First-principles data

EAM (force field) run on W4Ta3Mo9 (Pm-3m), +0.8% biaxial strain in the (110) plane finished: volume = 16.3 Å³/atom
GW (G₀W₀@HSE06) run on rhombohedral Hf2SnSrO6 (R3, rhombohedral) finished: calculated band gap = 4.80 eV
PET-OMat-S (machine-learned potential) run on monoclinic Cu2Au8Mn (C2/m, monoclinic), (100) biaxial strain, ε = -1.5% finished: energy relative to the unstrained cell = 2.181 meV/atom, mean in-plane stress, positive in tension = -1.396 GPa
PET-OMAD-S (machine-learned potential) run on V4GaS8 (F-43m) finished: volume = 16.6 Å³/atom [experiment: volume 17.34 Å³/atom (diffraction)]